Simulation summary

1. Ba3Ti3O6(BO3)2 (space group P-62m): HSE06 calculated band gap 3.73 eV
2. RuSb2Te (space group P-1): r2SCAN modulus of rigidity 65 GPa, Young's modulus (Y) 159 GPa
3. KY2BiS6 (space group Cm): HSE06+D3 calculated smallest direct gap 2.95 eV, density 4.01 g/cm^3, energy relative to the most stable decomposition products 108 meV atom⁻¹
4. CoCrO(PO4) (space group C2/c): r2SCAN density 4.30 g/cm^3, cohesive energy E_c 5.37 eV per atom
5. Li5GdBi3 (space group R-3m): PBE density 6.35 g/cm^3, energy relative to the most stable decomposition products 57 meV atom⁻¹, cohesive energy E_c 2.72 eV per atom, DOS at E_F 0.35 per eV per atom
6. Sr2MnPdSi (space group Cmcm): r2SCAN enthalpy of formation -0.52 eV per atom
7. Mn7Cu2Bi8 (space group P-3m1), transition: Curie: PBE linear response, Monte Carlo Curie point from linear-response theory 574 K
8. Li5AuO4 (space group Fddd): DD-r2SCANH with spin-orbit coupling calculated band gap 5.29 eV
9. LiAg2VO4 (space group I-4): r2SCAN+rVV10 enthalpy of formation -1.70 eV per atom
10. CdSiO3 (space group R-3): HSE06 calculated smallest direct gap 4.31 eV; vs experiment: CdSiO3 (P21/c): band gap 5.1 eV (powder, 10 K, synchrotron UV-VUV luminescence excitation edge)
11. K2NiFeO4 (space group I-4), start: HSE06: spin-polarised G₀W₀@HSE06 (with PBE+U's spin-orbit coupling added) HSE06+G0W0 band gap with spin-orbit coupling 3.39 eV, CBM spin splitting (G0W0+SOC, HSE06 starting point) 1.52 eV, energy of the lowest unoccupied d state above the CBM (G0W0 on HSE06, with SOC) 0.00 eV
12. KBa2VS5 (space group I4/mcm): PBE density 3.43 g/cm^3, energy relative to the most stable decomposition products 51 meV atom⁻¹, cohesive energy E_c 4.33 eV per atom
13. Zr2N2Se (space group P-3m1): r2SCAN+rVV10 calculated band gap 0.64 eV
14. Rb3LiFeMoO8 (space group P3m1): r2SCAN+U enthalpy of formation -1.78 eV per atom
15. YCo3Ni2 (space group P6/mmm), j: 1.1, double counting: fixed, kelvin: 600: PBEsol+DMFT at 600 K with J = 1.1 eV and a fixed double counting share of the density of states projected onto magnetic ions at the poorer gap edge in dynamical mean-field theory (0 if there is no gap or a wide band sets it) 0.0 %
16. LiBaSeF (space group P4/nmm): HSE06 calculated band gap 4.10 eV